DFT results

With r2SCAN+U, we obtain for Li11Mn13O32 (space group C2/m) a shear modulus of elasticity of 68 GPa and a modulus of elasticity of 171 GPa.
With r2SCAN+rVV10, we obtain for BaLa3Te4 (space group Cmmm) a width of the spectral range with hyperbolic behavior of 0.00 eV, a chroma C* of 24, a L* value of 40, an a* value of 21, a b* of -12 and a smallest principal plasma frequency ħω_p of 3.71 eV.
With r2SCAN+rVV10, we obtain for AgHg2BSe4 (space group I-4) a formation energy of -0.2 eV/atom.
Calculations on ZrZn2 (space group P63/mmc) with r²SCAN yield a maximum local magnetic moment of 0.71 μB, a net magnetization of 0.26 T and an energy gain of the FM state over the most stable alternative spin configuration of 46 meV per magnetic atom. In experiments on ZrZn2 (Fd-3m), the saturation magnetisation is 0.04 T.
Calculations on C15 HfCo2 (space group Fd-3m) with r²SCAN yield a computed VBM–CBM gap of 0.0 eV.
With r2SCAN+rVV10, we obtain for Ba4Nd4Zn3PtO15 (space group P63mc) (remark: 4f levels left out) a computed VBM–CBM gap of 3.0 eV.
Calculations on paraguanajuatite (Bi2Se3) with r2SCAN+D4 yield a bulk modulus B0 of 31 GPa. When Bi2Se3 (R-3m) is measured, the bulk modulus is 53 GPa (rhombohedral tetradymite, 300 K, high-pressure powder XRD).
Calculations on Mg2CdTeSe2 (space group Cmc21) with r2SCAN+rVV10 yield a r2SCAN phonon thermal conductivity in the a direction at 300 K from Boltzmann transport theory of 3.89 W/(m·K), a BTE-calculated b-direction phonon thermal conductivity κph at 300 K in r2SCAN of 4.28 W/(m·K), a lattice thermal conductivity κL in the c direction at 300 K from the phonon BTE with the r2SCAN functional of 5.03 W/(m·K), a κ-weighted median phonon MFP (r2SCAN, BTE, 300 K) of 89.6 nm, a lattice contribution to the thermal conductivity at 300 K (directional average, single isotope per element, r2SCAN + BTE) of 4.51 W/(m·K) and a four-phonon scattering fraction for heat-carrying modes at 300 K from the Boltzmann transport equation with r2SCAN of 15.2 %.
Calculations on Sc2WO6 (space group P321) (element: O) with harmonic phonons in HSE06 (as a correction to r2SCAN's) yield a one-dimensional root-mean-square displacement of oxygen at 0 K (HSE06) of 0.0538 Å.
With the Boltzmann equation for a metal (on r2SCAN's electron-phonon coupling, with PBEsol's spin-orbit correction), we obtain for Y2SbTe (space group P4/mmm) a 300 K mean free path of conduction electrons of 8.7 nm, a ρph(300 K) of 23.68 μΩ cm, a r2SCAN resistivity of a square wire of width 8 nm at 300 K, including any spin-orbit correction of 35.3 μΩ cm, a r2SCAN Drude scattering time τ of electrons at 300 K, including any SOC correction of 10.7 fs, a resistivity anisotropy ρ_max/ρ_min (r2SCAN, with any spin-orbit correction) of 1.13 and an electrical resistivity due to phonon scattering at 300 K in the direction of highest conductivity (r²SCAN plus any spin-orbit coupling correction) of 21.86 μΩ cm.
With r2SCANh, we obtain for AgCuHgGeTe4 (space group I-4) a computed VBM–CBM gap of 0.3 eV.
Calculations on Zr4Ru(120) surface (space group I4/m) with r²SCAN yield a surface energy per unit area of 1.8 J m-2.
Calculations on monoclinic Ho2O3(20-1) surface with r2SCAN+rVV10 (remark: 4f levels left out) yield a VBM depth below vacuum of 6.6 eV.
Calculations on Ca3PdSi3 (space group C2/m) (spin-orbit: if heavy) with anisotropic Eliashberg theory in r2SCAN yield an anisotropic Eliashberg Tc (r2SCAN, with any spin-orbit correction) of 0.1 K.
With r2SCAN+rVV10, we obtain for Ba2GaGeN (space group P21/m) a computed VBM–CBM gap of 0.1 eV.
Calculations on wilkmanite (Ni3Se4) with r²SCAN yield a shear modulus of elasticity of 37 GPa and a modulus of elasticity of 97 GPa.
Calculations on KCuMnSe3(011) surface (space group P2_1/m) with r²SCAN yield an electron work function of 4.9 eV.
Calculations on Sc4GeS2 (space group R-3m) with r2SCAN+rVV10 yield a magnetization M of 0.2 μB/atom.
With derived from HSE06, and from the Bethe-Salpeter equation (on r2SCAN's bands, from G0W0's gap), with any spin-orbit correction, we obtain for Ba3Lu4O9 (space group R3) a spin-orbit-corrected transition energy of the lowest dipole-allowed exciton of 5.09 eV.
Calculations on Ca2Hf3O8 (space group C2/m) with r2SCAN0 yield a formation energy of -3.7 eV/atom.
With r²SCAN, we obtain for YBiO4 (space group P2/c) a D_calc of 7.61 g/cm^3, an E_hull (compound itself excluded from the hull) of -7 meV/atom and a cohesive energy per atom of 5.14 eV/atom.
Calculations on La2Cu2Tl (space group Cmmm) with GGA-PBEsol yield a formation energy of -0.3 eV/atom.
Calculations on Rb2NaVOF5 (space group I4mm) with r2SCAN+U yield a bulk modulus B0 of 48 GPa.
Calculations on Ti2V(PO4)3 (space group R3c) with r2SCAN+U yield a shear modulus of elasticity of 65 GPa and a modulus of elasticity of 169 GPa.